compound & symmetry & case & theory & volume [Å³ per atom] & measured \\
\hline
intermetallic Mg$_2$LaZn$_2$ & I4/mmm, #139 & -1% biaxial strain in the (110) plane & r²SCAN & 23 & - \\
platinum & - & +0.75% biaxial strain in the (111) plane & PBEsol & 15 & unstrained Pt (Fm-3m): volume = 15.09 Å³/atom (diffraction) \\
titanium(IV) oxide & I4/mmm, #139 & - & rigid-ion Morse (force field) & 24 & TiO2 (P42/mnm): volume = 10.41 Å³/atom (diffraction) \\
Y4AgZn & P4/mmm & - & PBEsol & 26 & - \\
lead tin selenide (Pb$_7$SnSe$_8$) & P4/mmm, #123 & - & r²SCAN & 29 & - \\
caesium peroxide & Immm, #71 & - & BLYP & 29 & volume = 26.11 Å³/atom (diffraction) \\
intermetallic Sr$_2$Zn$_3$Al & P-6m2, #187 & - & HSE06 & 27 & - \\
L10 CoPt & - & -2.4% uniaxial strain along [110] & MACE-MPA-0 (machine-learned potential) & 13 & unstrained CoPt (P4/mmm): volume = 13.34 Å³/atom (diffraction) \\